{"compound": "MnFePtNi", "space_group": "P4mm", "method": "DFT-PBEsol", "min. optical phonon freq. at Γ (imag. as negative) [cm^-1]": 107.0}
{"compound": "ordered Mg0.2Zn0.8O", "space_group": "R3m", "method": "rigid-ion Morse (force field)", "min. optical phonon freq. at Γ (imag. as negative) [cm^-1]": 54.64}
{"compound": "YAlO3", "space_group": "R32", "method": "DFT-PBE", "min. optical phonon freq. at Γ (imag. as negative) [cm^-1]": 123.7, "average electronic part of the relative permittivity": 3.928, "polarization-averaged long-wavelength refractive index": 1.982, "optical anisotropy Δn (n_e − n_o)": -0.079, "expt.": "YAlO3 (Pnma): refractive index 1.938 (at 589 nm), size of the birefringence 0.017 (single crystal, at 589 nm); YAlO3 (orthorhombic distorted perovskite (Pbnm), Pnma): electronic permittivity 3.677 (single crystal, along a, 300 K, spectroscopic ellipsometry)"}
{"compound": "cubic SrTiO3", "space_group": "Pm-3m", "method": "DFT (LDA)", "remark": "doubtful", "min. optical phonon freq. at Γ (imag. as negative) [cm^-1]": 51.97}
{"compound": "Pb2ZrTiO6", "space_group": "I4mm", "method": "DFT-PBEsol", "min. optical phonon freq. at Γ (imag. as negative) [cm^-1]": -25.37, "average electronic part of the relative permittivity": 6.875, "polarization-averaged long-wavelength refractive index": 2.622, "optical anisotropy Δn (n_e − n_o)": -0.061, "expt.": "PbZr0.5Ti0.5O3 (alloy, P4mm): refractive index 2.54 (film, ellipsometry at 633 nm); PbZr0.5Ti0.5O3 (perovskite, P4mm): electronic permittivity 5.64 (film, spectroscopic ellipsometry)"}
{"compound": "ordered AlP0.5Sb0.5", "space_group": "R3m", "system": "at 2 GPa", "method": "DFT-PBEsol", "min. optical phonon freq. at Γ (imag. as negative) [cm^-1]": 64.42}
{"compound": "Cs3K3O2Br2", "space_group": "Fmmm", "method": "SevenNet-0+D3(BJ) (machine-learned potential)", "min. optical phonon freq. at Γ (imag. as negative) [cm^-1]": -40.81}
{"compound": "ordered ZnS0.75Se0.25", "space_group": "P3m1", "method": "r2SCAN+D4", "min. optical phonon freq. at Γ (imag. as negative) [cm^-1]": 30.82, "average electronic part of the relative permittivity": 5.644, "polarization-averaged long-wavelength refractive index": 2.376}
{"compound": "ZrMoN2", "space_group": "P3m1", "method": "PET-OMAD-S (machine-learned potential)", "min. optical phonon freq. at Γ (imag. as negative) [cm^-1]": 82.54}
{"compound": "t-Te", "system": "+0.8% uniaxial strain along [11-20]", "method": "PET-OMAD-S+D3(BJ) (machine-learned potential)", "remark": "doubtful", "min. optical phonon freq. at Γ (imag. as negative) [cm^-1]": 48.04}
{"compound": "TiCo3Al2", "space_group": "P-3m1", "method": "EAM (force field)", "min. optical phonon freq. at Γ (imag. as negative) [cm^-1]": 102.3}
{"compound": "LiCuS", "space_group": "F-43m", "system": "at 8 GPa", "method": "r2SCAN+D3(BJ)", "min. optical phonon freq. at Γ (imag. as negative) [cm^-1]": 216.0, "average electronic part of the relative permittivity": 6.554}
{"compound": "GeSi3", "space_group": "R3m", "system": "-3% biaxial strain in the (0001) plane", "method": "DFT-PBEsol", "min. optical phonon freq. at Γ (imag. as negative) [cm^-1]": 87.56}
{"compound": "W3NbGeSi7", "space_group": "Cm", "method": "PET-OMat-S (machine-learned potential)", "min. optical phonon freq. at Γ (imag. as negative) [cm^-1]": 98.10}
{"compound": "ordered Sn0.5Si0.5O2", "space_group": "Cmmm", "system": "+3% biaxial strain in the (001) plane", "method": "PBE+D3", "min. optical phonon freq. at Γ (imag. as negative) [cm^-1]": 133.3}
{"compound": "LaScTa2O8", "space_group": "Cm", "method": "MACE-MPA-0 (machine-learned potential)", "min. optical phonon freq. at Γ (imag. as negative) [cm^-1]": 64.32}